At the revPBE level, the (110) surface of MgZnO2 in P4/mmm (8.5 Å film) shows a CBM depth below vacuum of 2.93 eV.
At the PBEsol level, a (001)-oriented surface of ZnSb2O6 (zinc antimonate) in P42/mnm (9.3 Å film) shows a mean nearest-neighbor separation of 1.948 Å, a height difference between the highest and lowest nuclei in the film of 8.415 Å and a minimum nearest-neighbour distance of 1.884 Å.
According to AM05, the (110) surface of SiO2 in I-4 (18.8 Å film) has a CBM depth below vacuum of 4.19 eV. Experimentally, SiO2 (amorphous) has an electron affinity of 0.9 eV (298 K).
According to LDA, W3Ta2MoB2P2 in Pm has an electronic DOS in a window of about ±0.4 eV centered on the Fermi energy of 0.475 states/eV per atom.
At the PET-MAD-S 1.6 (machine-learned potential) level, orthorhombic PtSi in Pnma shows a cell volume per atom of 15.2 Å³/atom. In experiments on it, the volume is 14.95 Å³/atom (diffraction).
At the SevenNet-l3i5 (machine-learned potential) level, S substituting for F in cubic SrF2 in Fm-3m (1 in 16) shows an energy of substitution of 6.62 eV.
At the HSE06 level, the neutral point defect V(Ni) in a sheet of NiO2 (nickel(IV) oxide) (under -1.5% of biaxial strain in its plane, 36-atom cell) shows an ionization potential of 8.03 eV.
At the PBEsol level, a neutral Ga vacancy (next to 4 Sb) in Ga2Al2AsSb3 in R3m (32-atom cell, from the pure elements) shows an E_form of 1.94 eV.
According to PET-OMat-S (machine-learned potential), a neutral Si-on-S antisite (next to 2 Si) in SnSiS4 in P-4m2 (24-atom cell, from the pure elements) (remark: doubtful: it includes the strain energy of another functional's geometry) has an E_form of 2.75 eV.
According to revPBE, the point defect Ti(Al) in ScAl2Ga3As6 in P31m (1 in 6) (remark: doubtful: the moment doesn't fit the electron count, so bands are partly filled on this k-mesh) has a cell spin magnetic moment of 0.755 μ_B and a largest on-site spin moment of 0.618 μ_B.
At the PBEsol level, a neutral Nb vacancy in TaNbVN3 in P3 (36-atom cell) shows an average outward displacement of the defect's nearest neighbors of 0.009 Å and a largest host-atom relaxation distance of 0.046 Å.
At the HSE06@PBE level, GeSiO4 in P21/c shows a computed largest eigenvalue gap in the neighborhood of the Fermi level of 4.575 eV and a computed energy separation between the highest filled and lowest empty states of 4.575 eV.
According to PBEsol, Mg2SiGeO6 in Cm has a static dielectric constant ε_0 of 8.2.
At the PBEsol level, SiCO4 in C2221 shows a harmonic average of the effective mass of holes over crystal directions of 1.955 m_0, a shear modulus (VRH average) of 63.95 GPa, a VRH Young's modulus of 137.5 GPa, a maximum phonon frequency at Γ (simulation cell) of 1204 cm⁻¹, an energy of mixing ΔE_mix (reference states: SiO2 and CO2, both in space group P41212) of 12.40 meV/atom and a Hill-averaged Poisson ratio of 0.075.
At the r2SCAN level, TiIrSi2 in P21/m shows a lattice constant a of 4.684 Å, a unit-cell parameter b of 3.982 Å, a cell length c of 6.164 Å, a mass density of 8.688 g cm⁻³, a mean nearest-neighbor separation of 2.435 Å and a β (conventional cell) of 99.93 °.
According to PBE+D3(BJ), WMoS2Se2 in Cm (remark: doubtful) has an electron effective mass of 0.60 m_0.